Calculated properties

Compound & Symmetry & Functional & Energy of formation [eV per atom] & experiment \\
\hline
ZrAl2Ge & I-4m2 & r2SCAN meta-GGA & -0.45 & - \\
ScCrTeO6 & P321 & HSE06 hybrid DFT & -2.17 & - \\
TlSe-type InGaTe2 & I4/mcm & r²SCAN+rVV10 & -0.35 & - \\
Y2HgO4 & C2/m & r2SCAN meta-GGA & -2.90 & - \\
CaAl2O4 & P21/m & r2SCAN meta-GGA & -3.34 & CaAl2O4 (P21/c): formation enthalpy = -2327 kJ/mol (298 K) \\
MgMo2O4 & Fd-3m & r²SCAN+U+rVV10 & -2.26 & - \\
SmEuIr4 & F-43m & r2SCAN meta-GGA & -0.71 & - \\
Na2CN2 & C2/m & r2SCAN meta-GGA & -0.59 & - \\
Sn5S6 & C2/m & r²SCAN+rVV10 & -0.43 & - \\
K3Au3As2 & R-3m & r²SCAN+rVV10 & -0.54 & - \\
Ra2Ag2O5 & Pna2_1 & r²SCAN+U+rVV10 & -1.43 & - \\
RbBiO2 & C2/c & r2SCAN meta-GGA & -1.47 & - \\
Zr2IrAl3 & P6_3/mmc & r2SCAN meta-GGA & -0.84 & - \\
SrLa2Al2O7 & Cmmm & HSE06 hybrid DFT & -3.33 & - \\
Bi3InS6 & P21/m & rev-vdW-DF2 & -0.43 & - \\
VTeS & C2/m & r²SCAN+rVV10 & -0.80 & - \\
Y2NICl2 & C2/m & r²SCAN+rVV10 & -2.23 & - \\
Co7O2(AsO6)(AsO4) & Imma & r²SCAN+U & -1.39 & - \\
elpasolite-type Rb2NaAlF6 & - & r2SCAN meta-GGA & -3.46 & - \\
B20 RuGe & - & GGA-PBEsol & -0.32 & - \\
Cu2MoO5 & C2/m & r²SCAN+U & -1.34 & - \\
KZn(CO3)F & P-6c2 & r²SCAN+rVV10 & -2.04 & - \\
KV3O7 & Pmmn & r²SCAN+U & -2.42 & - \\
Fe6Ga2Al & C2/m & r2SCAN meta-GGA & -0.13 & - \\
LuMoO4 & C2/c & r²SCAN+U & -2.88 & - \\
V2AlC MAX phase & - & r2SCAN meta-GGA & -0.57 & formation enthalpy = -188 kJ/mol (give or take 0.037, at 298 K, from a reaction's equilibrium temperature) \\
CuBe2GaTe4 & I-42m & HSE06+D3 & -0.38 & - \\
SrCa2O3 & Immm & r2SCAN meta-GGA & -3.11 & - \\
inverse spinel Zn2SnO4 & Imma & r2SCAN meta-GGA & -1.72 & - \\
ε-FeSi-type NiSi & - & r2SCAN meta-GGA & -0.37 & NiSi (Pnma): formation enthalpy = -0.435 eV/atom (298 K) \\
Y2BeO4 & Pnma & HSE06 hybrid DFT & -3.45 & - \\
SeS7 & P1 & r²SCAN+rVV10 & 0.02 & - \\